Simulation summary

| compound | space group | theory | result | measured |
|---|---|---|---|---|
| amakinite (ferrous hydroxide) | - | DFT (r2SCAN) | density 3.60 g/cm³; energy above competing phases 86 meV/atom; cohesive energy 4.12 eV/atom | density = 3.4 g/cm³ (hexagonal, 298 K), cohesive energy = 1918.9 kJ/mol (298 K) |
| Cs4CoO4 | I-42m | DFT-PBE | magnetic moment 0.00 μB per atom | - |
| Cl8 Mn1 Ni3 | R-3m, #166 | r2SCAN+U | calculated least direct gap 2.77 eV | - |
| Cl10 Cr3 Rb4 | P-1, #2 | r2SCAN+U+rVV10 | volume 27.1 Å³ per atom | - |
| B4 C1 Ta3 | P6_3/mmc, #194 | DFT (r2SCAN) | density 12.94 g/cm³; energy above competing phases 32 meV/atom; cohesive energy 7.73 eV/atom; states at Fermi level 0.21 per eV per atom | - |
| PtSiS | P21/c | r2SCANh | volume 16.4 Å³ per atom | - |
| Cl1 Nb1 S1 | R3m, #160 | LAK | calculated excess of the least direct gap over the band gap in LAK 0.02 eV | - |
| Ca1 Mn2 N2 | P-4m2, #115 | DFT (r2SCAN) | magnetic moment 0.00 μB per atom | - |
| GeO (germanium monoxide) | P4/nmm, #129 | hybrid DFT (HSE06) | volume 14.3 Å³ per atom | - |
| O8 Sb1 Sn2 Tl1 | Imm2, #44 | r2SCAN+rVV10 | formation energy -1.59 eV per atom | - |
| NbV2B6 | P6/mmm | DFT (r2SCAN) | density 5.81 g/cm³; energy above competing phases 10 meV/atom; cohesive energy 6.64 eV/atom; states at Fermi level 0.37 per eV per atom | - |
| CaAl2Sn2 | P-3m1 | DFT (r2SCAN) | magnetic moment 0.00 μB per atom | - |
| Al1 F1 Na1 O4 P1 | C2/c, #15 | hybrid DFT (HSE06) | calculated least direct gap 7.75 eV | - |
| Cl5 Cr2 Cs2 H1 | Cc, #9 | r2SCAN+U+rVV10 | magnetic moment 0.00 μB per atom | - |
| VCl3 (vanadium(III) chloride) | R-3, #148 | r2SCANh | band gap by r2SCANh 1.84 eV; excess of the least direct gap over the band gap by r2SCANh 0.00 eV | VCl3 (R-3): band gap = 2.08 eV (film, 1 layer, 4.3 K, scanning tunnelling spectroscopy) |
| YB12 | Fm-3m | DFT-PBE | volume 8.1 Å³ per atom | volume = 8.11 Å³/atom (diffraction) |